tetragonal CuGeP₂ [I4̄2d], biaxial ε∥ = +1%, (001) plane
functional: r2SCAN
lattice strain perpendicular to the (001) planes: -1.210 %

Na2TlNbO4 [I-42m], -3% biaxial strain in the (001) plane
functional: PBEsol0
calculated direct gap Eg,dir: 5.237 eV

tetragonal BeZn₃S₄ [I4̄2m]
functional: GLLB-SC
average electron effective mass: 0.25 m_0

rhombohedral BaTiO₃, at a pressure of 8 GPa
functional: PBEsol
remark: without LO-TO splitting
top zone-centre optical mode: 504 cm⁻¹
experiment: BaTiO3 (R3m) at ambient pressure: highest zone-centre phonon 522 cm⁻¹ (single crystal, Raman scattering)

rhombohedral ordered PbSnS₁.₅Se₀.₅ [R3̄m]
functional: HSE06
calculated direct gap Eg,dir: 0.245 eV

rhombohedral Cu₅Sn [R32]
functional: SOGGA
volume per atom: 12.8 A^3/atom

trigonal InGa₃NSb₃ [P3m1]
functional: PET-MAD-S 1.6 (machine-learned potential)
lowest optical phonon frequency at Γ (imaginary shown as negative): -92.10 cm⁻¹

tetragonal ordered Ti₁.₅Hf₀.₅In [P4/mmm]
functional: PBEsol
polycrystalline Poisson's ratio ν (Hill average): 0.270
longitudinal wave velocity of the polycrystalline aggregate: 4.811 km s⁻¹
S-wave velocity of the polycrystalline material: 2.700 km s⁻¹
Debye temperature derived from elastic moduli: 336.1 K

rhombohedral ordered Sr₀.₂₅Ba₀.₇₅S [R3̄m]
functional: DD-RSH-CAM
calculated direct gap Eg,dir: 4.123 eV

tetragonal HfTaNbRu₃ [P4mm]
functional: PBEsol
volume per atom: 15.8 A^3/atom

CsCl-type KH, biaxial ε∥ = +1.2%, (001) plane
functional: HSE06
lowest optical phonon frequency at Γ (imaginary shown as negative): 364.8 cm⁻¹

orthorhombic La₂NiZn [Amm2], biaxial ε∥ = -1.5%, (001) plane
functional: HSE06
lowest optical phonon frequency at Γ (imaginary shown as negative): 43.19 cm⁻¹

spinel MgV₂O₄, biaxial ε∥ = +3%, (001) plane
functional: r2SCAN+D3(BJ)-ATM
remark: not the ground state
magnetization M: 0.57 Bohr magnetons per atom

tetragonal V₂NiCu [P4/mmm]
functional: MACE-MPA-0 (machine-learned potential)
C44: 106.8 GPa
polycrystalline Poisson's ratio ν (Hill average): 0.344
longitudinal wave velocity of the polycrystalline aggregate: 5.529 km s⁻¹
S-wave velocity of the polycrystalline material: 2.700 km s⁻¹
Debye temperature derived from elastic moduli: 389.3 K

tetragonal TiW₂Sb [P4₂/mmc]
functional: r2SCAN+D3(BJ)
volume per atom: 16.4 A^3/atom

orthorhombic ordered LaPdZn₀.₅Hg₀.₅Ga₂ [C222]
functional: r2SCAN+SOC
volume per atom: 20.2 A^3/atom

tetragonal MnCo₅P [P4/mmm]
functional: PBEsol+DMFT
highest long-lived on-site d-electron moment in the paramagnetic (PM) phase: 1.349 μ_B
largest instantaneous d-shell magnetic moment: 2.424 μ_B
quasiparticle mass renormalisation: 1.982

CdSiN2 [I-42d], at 10 GPa
functional: r2SCAN
calculated direct gap Eg,dir: 2.982 eV

Ba2CaSnSe4 [P2/m]
functional: DD-r2SCANH
calculated band gap Eg: 2.58 eV

tetragonal Rb₂MnGeS₄ [I4̄2m], at the lattice parameters of Rb₂MnSnS₄
functional: SevenNet-l3i5 (machine-learned potential)
maximum zone-centre vibrational frequency of the computational cell: 361.8 cm⁻¹

monoclinic Ca₂HfTaSb₄ [P2/m]
functional: PBEsol
Debye temperature derived from elastic moduli: 235.3 K

tetragonal TaIn₂ [P4/mmm]
functional: r2SCAN+SOC
calculated band gap Eg: 0.00 eV

tetragonal TiVSi [P4/nmm], uniaxial strain ∥ [100]: -2%
functional: N12
volume per atom: 14.1 A^3/atom

Sc3CoAu2 [P4/mmm], on the lattice of Sc3CoPd2
functional: SevenNet-0 (machine-learned potential)
lowest optical phonon frequency at Γ (imaginary shown as negative): 48.06 cm⁻¹